Computed values

[DFT (r2SCAN)] alpha-TeO2 in P41212: theoretical direct band gap = 3.49 eV; vs experimental value: smallest direct gap 3.79 eV (alpha-TeO2 (paratellurite), powder, diffuse reflectance spectroscopy)
[PBE0] normal spinel MgAl₂O₄, on the r2SCAN structure: theoretical direct band gap = 7.93 eV
[QSGW] ScSI in Pmmn, on the r2SCAN+rVV10 structure: theoretical direct band gap = 3.77 eV
[LC-ωPBE] cubic BSb, on the r2SCAN structure: theoretical direct band gap = 7.96 eV